r²SCAN predicts that tetragonal TaCsP2 [#122] has a volume of 35.1 Å3/atom.
r2SCAN+rVV10 gives trigonal GeBrCl4 [#147] a volume of 36.4 Å3/atom.
r²SCAN gives monoclinic AuNaSb2I8 [#12] a volume of 41.5 Å3/atom.
r²SCAN gives trigonal NbSiS4 [#164] a volume of 19.8 Å3/atom.
HSE06 predicts that rhombohedral PbTeO3 [#160] has a volume of 23.9 Å3/atom. Measurements on PbTeO3 (C2/c) find a volume of 17.46 Å³/atom (295 K, diffraction).
PBEsol gives trigonal Hg3AuSrCs [#156] a volume of 31.9 Å3/atom.
r²SCAN gives monoclinic Ca6La6O27B8 [#8] a volume of 12.4 Å3/atom.
rev-vdW-DF2 gives BeIBr [Pmm2] a volume of 27.6 Å3/atom.
PBE predicts that cubic SnRuScLi [#216] has a volume of 17.0 Å3/atom.
r2SCAN+D4 predicts that rhombohedral La2GeI2 [#166] has a volume of 38.1 Å3/atom. Experiment gives La2GeI2 (R-3m) a volume of 37.51 Å³/atom (diffraction).
r²SCAN predicts that orthorhombic Li2O2 [#62] has a volume of 8.1 Å3/atom. Experimentally, Li2O2 (P63/mmc) has a volume of 8.47 Å³/atom (diffraction).
r2SCAN+rVV10 gives trigonal RuY2LiI2 [#164] a volume of 26.8 Å3/atom.
r²SCAN gives orthorhombic ordered Ta0.5Nb0.5B2 [#63] a volume of 9.2 Å3/atom.
rev-vdW-DF2 predicts that orthorhombic Ga2AsSeBr [#31] has a volume of 26.3 Å3/atom.
r²SCAN gives triclinic In4As2Se3 [#1] a volume of 29.2 Å3/atom.
PBEsol gives trigonal AuLi5N2 [#164] a volume of 11.2 Å3/atom.
r²SCAN predicts that AuCu3-type ScIn3 [Pm-3m] has a volume of 22.6 Å3/atom. In the lab, it shows a volume of 22.18 Å³/atom (diffraction).
r2SCAN+rVV10 predicts that tetragonal AgKF4 [#140] has a volume of 15.9 Å3/atom. When it is measured, the volume is 16.17 Å³/atom (diffraction).
r²SCAN predicts that orthorhombic AcLaO2Te [#63] has a volume of 23.6 Å3/atom.
r2SCAN+rVV10 predicts that tetragonal Rh2RbP2 [#139] has a volume of 20.6 Å3/atom.
r2SCAN+U predicts that LiNi2MnO4 [Cmmm] has a volume of 9.1 Å3/atom.
r2SCAN+rVV10 gives orthorhombic Cs2Te [#62] a volume of 48.5 Å3/atom.
r2SCAN+rVV10 predicts that orthorhombic ThZnN2 [#36] has a volume of 16.4 Å3/atom.
rev-vdW-DF2 gives tetragonal Zn2KAs2 [#139] a volume of 23.0 Å3/atom.
rev-vdW-DF2 gives rhombohedral Rb3Cl2 [#166] a volume of 44.8 Å3/atom.
r2SCAN+rVV10 predicts that Cs2Se [Fm-3m] has a volume of 48.5 Å3/atom.
r²SCAN gives monoclinic Sn4Hg6Cs3F23 [#12] a volume of 19.4 Å3/atom.
r2SCAN+D4 gives rhombohedral BiI3 [R-3] a volume of 44.1 Å3/atom. Measurements on it find a volume of 42.23 Å³/atom (diffraction).
r2SCAN+rVV10 gives orthorhombic Li2CsCl3 [#63] a volume of 25.6 Å3/atom.
rev-vdW-DF2 predicts that CsCl-type NH4F has a volume of 5.9 Å3/atom. Measurements on NH4F (P63mc) find a volume of 10.17 Å³/atom (diffraction).
optB86b-vdW predicts that tetragonal Pd2LaP2 [#139] has a volume of 17.5 Å3/atom.
r²SCAN gives NbPt2Sn2 [R3m] a volume of 23.7 Å3/atom.